[HSE] wolframite-type scandium tantalate, temperature: 300: largest eigenvalue of the κ_l tensor at 300 K (HSE06 + BTE) = 12.07 W/(m K), isotropic average of κ_l at 300 K in the absence of isotopic disorder (HSE06 Boltzmann transport calculation) = 9.67 W/(m K), HSE06-BTE ratio of four-phonon to total scattering for heat-conducting modes at T = 300 K = 3.3 %, Λ_50 at 300 K (phonon BTE, HSE06) = 41.7 nm, κ_ph(300 K) along a from HSE06 Boltzmann transport calculations = 9.93 W/(m K), lattice thermal conductivity along the b axis at 300 K from the Boltzmann transport equation with HSE06 = 7.01 W/(m K)
[r²SCAN] Ag1 Na2 P1 (Cmcm, #63): V/N = 21.5 Å^3/atom
[r2SCAN+rVV10] Ge1 Y2 (P-62m, #189): maximum local magnetic moment = 0.48 μB, μ_0M = 0.30 T, unsigned degree of spin polarisation at E_F = 74 %, min(E_non-FM) − E_FM = 35 meV per magnetic atom
[r²SCAN] Cs2LiAl3F12 (R-3m): V/N = 13.6 Å^3/atom; vs experimental value: volume = 13.71 Å³/atom (diffraction)
[GGA-PBEsol] Nb4 O5 (P4_2/nmc, #137): density ρ = 7.15 g/cm3, ΔE vs. competing phases = 35 meV/atom, electronic DOS g(E_F) = 0.30 per eV per atom
[r²SCAN] Be1 Ho5 S4 (I4/m, #87), (001) facet: surface energy σ = 0.85 J/m^2
[Boltzmann equation in r2SCAN] As3 In5 S3 (Pmm2, #25), temperature: 300: BTE-calculated mean phonon thermal conductivity κ_ph at 300 K using the r²SCAN functional = 5.26 W/(m K), mean relative phonon linewidth at 300 K (BTE, r2SCAN) = 1.65 %, proportion of κ_L due to wave-like phonon tunnelling at 300 K (Boltzmann equation, r2SCAN) = 1.51 %
[r²SCAN] LaMn2Si2 (I4/mmm), (103) surface: surface energy σ = 1.17 J/m^2
[perturbation theory (r2SCAN)] wurtz-stannite Ag2CdGeS4, temperature: 600, bands: hse06, carriers: electrons, doping: 19: high-frequency dielectric constant used as input to AMSET = 6.3
[r²SCAN] Ca2 Rh3 Si5 (C2/c, #15): bulk resistivity at room temperature = 107.2 μΩ cm
[r²SCAN] thorite (thorium silicate): clamped-ion permittivity ε_∞ computed with the r2SCAN functional = 3.51
[GGA-PBEsol] K1 Tb1 Te4 (P4/nbm, #125), (001) facet: surface energy σ = 0.27 J/m^2
[r²SCAN] La4 Sn1 Te3 (P2/c, #13): bulk resistivity at room temperature = 31.3 μΩ cm
[GGA-PBEsol] Co1 Cu1 Sc2 Sn2 (Pmc2_1, #26), (102) facet, nonmagnetic calculation: surface energy σ = 1.37 J/m^2
[r2SCAN+U] CeMn3Cr4O12 (Im-3): heat of formation = -2.48 eV per atom
[strained cells' stresses (r2SCAN+rVV10)] hexagonal antiperovskite Ba3SbN: longitudinal elastic modulus (AMSET input) = 53 GPa